* NbO8TaY2 in Immm, #71: MACE-MPA-0 (machine-learned potential) Voigt–Reuss–Hill shear modulus 72.06 GPa, Young's modulus (Voigt–Reuss–Hill average) 188.9 GPa, Γ-point frequency of the computational cell's topmost phonon branch 758.0 1/cm, ν (Hill average) 0.311, aggregate compressional wave velocity VP 6.690 km s⁻¹, isotropic aggregate VS 3.505 km s⁻¹
* GaAl3N4 in Cm, (010) surface, 7.8 Å film: DFT-PBEsol surface energy per unit area 2.3 J m⁻²
* CdFeO2 in I4122: PET-OMat-S (machine-learned potential) (remark: doubtful: the cell and its end members may not have kept one structure) formation energy referenced to the P42/mmc phases of FeO and CdO -17.09 meV atom⁻¹
* MgO4Sn3 in Pmm2, #25, sheet, 1 layer thick: hybrid DFT (HSE06) (remark: doubtful) electron affinity 2.4 eV
* KSbSe2 in P2/c: DFT-PBE cell parameter a 6.685 Å, b 6.632 Å, c 13.53 Å, density ρ 3.820 g/cm³, average nearest-neighbor distance ⟨dNN⟩ 2.777 Å, β (conventional cell) 112.5 °
* alpha-quartz germania (0001) surface, 9.5 Å slab: HSE06@PBE calculated electronic band gap 5.4 eV; vs expt.: bulk GeO2 (hexagonal, quartz type, P3121): band gap = 6.6 eV
* GaInS3 in R3c, #161, neutral vacant gallium site, 30-atom cell, chemical potentials of the pure elements: MACE-MPA-0 (machine-learned potential) energy of formation 3.4 eV
* La2O8SbTa in Cm, #8: DFT-PBEsol me* 1.47 m_e
* MoS2Te2W in Cm, #8, sheet, 2 ML: HSE06@PBE calculated electronic band gap 0.5 eV
* AsNbPTa (11-20) surface in P3m1, #156, 5.1 Å slab: DFT-PBE surface energy per unit area 1.9 J m⁻²
* O4TiW (100) surface in I-4m2, #119, 5.8 Å slab: DFT-PBEsol DOS within ~0.2 eV of EF 0.458 states/eV per atom
* pyrite-type PtP2 in Pa-3: RPBE (remark: doubtful: it includes the strain energy of another functional's geometry) formation enthalpy -0.6 eV/atom
* cubic perovskite strontium stannate, substitutional bismuth on the tin site, 1-in-8 replacement: PBE+D3(BJ) (remark: doubtful) net spin magnetisation per cell 0.407 μB, largest on-site spin moment 0.076 μB
* Fe3Mn2 in Immm, #71: DFT-PBE (remark: doubtful) cell parameter a 2.475 Å, b 3.547 Å, c 12.51 Å, density ρ 8.391 g/cm³, average nearest-neighbor distance ⟨dNN⟩ 2.475 Å, shortest interatomic distance 2.475 Å
* α-ThSi2-type LaSi2 in I41/amd, (100) surface, 8.5 Å film: DFT-PBEsol calculated electronic band gap 0.0 eV; vs expt.: bulk LaSi2 (I41/amd): band gap = 0 eV (a metal, no gap)
* Si3GeSn2 in I-4m2, (100) surface, 6.2 Å film, hydrogen-capped: PW91 electron affinity 3.5 eV